First-principles data

r2SCAN gives GaBNP [P3m1] ((0001) plane strained biaxially by -3%) an electron band mass of 0.24 mₑ.

GFN1-xTB (tight binding) predicts that GaP ((001) plane strained biaxially by +1.2%) has an energy relative to the unstrained structure of 2.104 meV per atom and a mean in-plane stress (negative in compression) of 1.226 GPa.

SCAN predicts that calcite-type ScBO3 has a calculated minimum direct band gap of 4.908 eV.

LAK gives rutile SnO2 [P4_2/mnm] (P = 4 GPa) a calculated electronic band gap of 2.15 eV. In the lab, SnO2 (rutile, P42/mnm) at ambient pressure shows a band gap of 3.8 eV (powder, UV-vis-NIR diffuse reflectance).